Calculated properties

| Formula | Symmetry | lab value | Method | Result |
|---|---|---|---|---|
| Sc$_2$VMoC$_4$ | P$\bar{6}$m2, no. 187 | - | DFT (r2SCAN) | formation energy per atom -0.6 eV atom⁻¹ |
| Ca$_5$Sb | P6$_3$/mmc, no. 194 | - | DFT (r2SCAN) | theoretical density 1.99 g/cc; cohesive energy per atom 2.46 eV atom⁻¹ |
| H$_2$SeO$_2$Cl$_2$ | P1, no. 1 | - | r2SCAN+D4 | theoretical density 2.50 g/cc; decomposition energy (negative if stable) 35 meV per atom |
| Li$_{11}$Sr$_2$Ga$_6$ | R$\bar{3}$m, no. 166 | - | DFT (r2SCAN) | max. atomic moment 0.11 μB; saturation magnetization 0.05 T; magnitude of the spin polarisation of the Fermi-level density of states 31 % |
| M'-gadolinium tantalate | - | volume = 12.61 Å³/atom (diffraction) | r2SCAN+rVV10 | average volume per atom 12 Å³/atom |
| Cd2Ti4N3 | R-3m | - | DFT (r2SCAN) | theoretical density 6.66 g/cc; cohesive energy per atom 5.29 eV atom⁻¹; density of states at the Fermi energy 0.437 per eV per atom |
| Ti$_3$O$_4$F$_3$ | Pmmm, no. 47 | - | r2SCAN+rVV10 | calculated bandgap energy 0.0 eV |
| ThPdSn | F$\bar{4}$3m, no. 216 | - | r2SCAN+rVV10 | average volume per atom 26 Å³/atom |